Computed values

| Formula | Space group | Case | observed | Functional | Remark | Result |
|---|---|---|---|---|---|---|
| ordered W$_{0.5}$Mo$_{0.5}$O$_{2}$ | P$\bar{6}$m2 | +1% uniaxial strain along [1-100], other dimensions held | - | HSE06 | - | computed lowest direct band-gap energy E$_{dir}$ 2.001 eV |
| Sn$_{2}$FeNbO$_{6}$ | Amm2 | - | - | PBE | - | total magnetic moment per atom 0.5 μB per atom |
| ordered BaZr$_{0.5}$Ti$_{0.5}$O$_{3}$ | Fm$\bar{3}$m | +2% biaxial strain in the (001) plane | - | PBEsol | - | mass density 6.099 g/cm³; average nearest-neighbor distance 2.179 Å; shortest bond length from Zr to its first coordination sphere 2.079 Å; maximum distance from Zr to its first-shell neighbors 2.131 Å; relative change in the (001) interplanar spacing -1.143 % |
| tetragonal hafnium dioxide | - | +3% biaxial strain in the (001) plane, other dimensions held | unstrained HfO2 (phase not stated): smallest direct gap = 5.9 eV | GW (G0W0 from LDA) | - | computed lowest direct band-gap energy E$_{dir}$ 6.162 eV |
| MnFe$_{2}$Ni$_{9}$ | P4/mmm | - | - | MEAM (force field) | without LO-TO splitting | highest Γ-point phonon frequency 308 1/cm |
| ScAlGa$_{2}$O$_{6}$ | R3 | - | - | PBEsol | - | computed energy gap 3.7 eV |
| tungstenite (tungsten disulphide) | P6$_{3}$/mmc | - | volume = 17.68 Å³/atom (diffraction) | LDA | - | volume 17 A^3/atom |
| Ti6IrCu | Pm-3 | - | - | PBEsol | - | formation energy from the elements -0.3 eV/atom |